Compound	Space group	Theory	Remark	Result	experiment
Pt₃Fe₂La	P6/mmm	r2SCAN	-	largest local moment 3.24 Bohr magnetons; saturation magnetization 0.76 T; magnitude of the spin polarisation of the Fermi-level density of states 32 %; energy gain of the FM state over the most stable alternative spin configuration 57 meV per magnetic atom	-
NbBiBa₂O₆	R3̄	r2SCAN	the crystal is unstable	−ΔE_rxn for CO₂ uptake 2.61 eV per molecule	-
disodium trisulfide (Na₂S₃)	Cmc2₁	r2SCAN+rVV10	-	shear modulus μ 15 GPa; Young's modulus E 38 GPa	-
Ba3V2O8	R-3m	r2SCANh	-	calculated VBM–CBM gap 5.15 eV	band gap 3.57 eV (powder, UV-vis diffuse reflectance)